C4H4N2 (P21/c): theory against experiment

### Volume
| source | value | notes |
|---|---|---|
| r2SCAN+rVV10 | 9.49 Å³/atom | calculated |
| measured | 10.62 Å³/atom | 310 K, diffraction |
| measured | 10.59 Å³/atom | 305 K, diffraction |